DFT results

## NiSnS (P213)
r2SCAN meta-GGA results
bulk modulus: 107 GPa

## LuOs3B2 (P6/mmm)
DFT (PBEsol) results
bulk modulus: 282 GPa

## orthorhombic NbTi₂Si (Cmcm)
r2SCAN meta-GGA results
bulk modulus: 157 GPa

## trigonal VRu₁₆Bi₇O₄₈ (P3̄1m)
r2SCAN meta-GGA results
bulk modulus: 147 GPa

## AlV₂C MAX phase
r2SCAN meta-GGA results
bulk modulus: 186 GPa
lab value: bulk modulus = 201 GPa (powder, synchrotron X-ray diffraction in diamond-anvil cell)

## trigonal Ta₄Mg₅O₁₅ (P3̄c1)
r2SCAN meta-GGA results
bulk modulus: 176 GPa

## hexagonal HgLa₃ (P6₃/mmc)
DFT (PBEsol) results
bulk modulus: 44 GPa

## orthorhombic Zr₆ON₂ (Pnnm)
r2SCAN+rVV10 results
bulk modulus: 167 GPa